{"compound": "tetragonal TaRuNiAl(110) surface", "space_group": "No. 99", "system": "6.3 Å thick layer", "method": "DFT (PBEsol)", "electron work function [eV]": 4.6}
{"compound": "rhombohedral Pb₅S₃Te₂", "space_group": "No. 166", "method": "DFT-LDA", "hole effective mass (harmonic mean over directions) [m₀]": 0.112}
{"compound": "orthorhombic PtNiSi₂(100) surface", "space_group": "No. 31", "system": "7.0 Å thick layer", "method": "DFT-LDA", "electron work function [eV]": 5.1}
{"compound": "orthorhombic antimony selenide (Sb₂Se₃)", "space_group": "No. 62", "method": "PBE0", "calculated electronic band gap [eV]": 1.9, "experiment": "band gap 1.29 eV (orthorhombic, (Sb4Se6)n ribbons along c, single crystal, 300 K, optical absorption)"}